DFT results

r²SCAN predicts that Mo$_2$Mn$_3$Fe (P6$_3$/mmc) has a V/N of 12.9 Å3/atom. r²SCAN predicts that BeThN$_2$ (Cmcm) has a V/N of 11.8 Å3/atom. r²SCAN predicts that MgAg$_4$Ga$_2$ (I4/mmm) has a V/N of 17.8 Å3/atom. r2SCAN+rVV10 predicts that C$_8$H$_{20}$Cu$_3$N$_2$O$_{14}$P$_4$ (P-1) has a V/N of 9.2 Å3/atom. r²SCAN predicts that SrAg$_6$Au$_6$ (Immm) has a V/N of 19.4 Å3/atom. r2SCAN+rVV10 predicts that RbKAs$_2$P (Fmmm) has a V/N of 31.6 Å3/atom. r2SCAN+rVV10 predicts that NaRaTaSe$_4$ (P2$_1$/m) has a V/N of 30.9 Å3/atom. r²SCAN predicts that ErFe2Si2 (I4/mmm) has a V/N of 15.3 Å3/atom. r2SCAN+rVV10 gives NaBeCrTe$_3$ (Cmcm) a V/N of 25.0 Å3/atom. Experiment gives Rb2PbCl6 (Fm-3m) a volume of 29.43 Å³/atom (diffraction). r2SCAN+rVV10 predicts that Rb$_2$PbCl$_6$ (Fm-3m) has a V/N of 28.9 Å3/atom. r2SCAN+rVV10 gives C$_9$H$_{14}$CdKN$_3$O$_{10}$ (P-1) a V/N of 9.4 Å3/atom. r²SCAN predicts that Ti$_2$Ge (P-62m) has a V/N of 16.2 Å3/atom.